First-principles data

rev-vdW-DF2 gives hexagonal BaPdTe (P-6m2, no. 187) a lowest zone-center optical phonon frequency (negative if imaginary) of 37.36 1/cm.
Experiment gives YRuO3 (Pnma) a = 5.825, b = 7.554, c = 5.209 Å (300 K, synchrotron X-ray powder refinement, on the paper's own axes). PBEsol gives YRuO3 (Pnma) (+0.8% biaxial strain in the (010) plane) a lattice parameter a of 5.865 Å, a lattice parameter b of 7.437 Å, a unit cell dimension c of 5.159 Å, a crystal density of 7.024 g/cm³, a nearest-neighbor distance averaged over all atoms of 2.074 Å and a minimum distance from Ru to its nearest neighbors of 2.010 Å.
HSE06 gives cubic Co2CuAl (Fm-3m, no. 225) (on the lattice of Rh2CuAl) a mean density of states in a window of roughly ±0.2 eV centred on EF of 0.301 states/eV per atom, a spin polarization P close to the Fermi level of -21.55 % and a largest single-site spin moment (m_max) of 1.878 μ_B.
MS2 predicts that InAl2NAs2 (I-4m2) (+3% biaxial strain in the (001) plane, other dimensions held) has an energy relative to the unstrained structure of 21.94 meV/atom and a mean in-plane stress σ∥ (positive = tensile) of 5.892 GPa.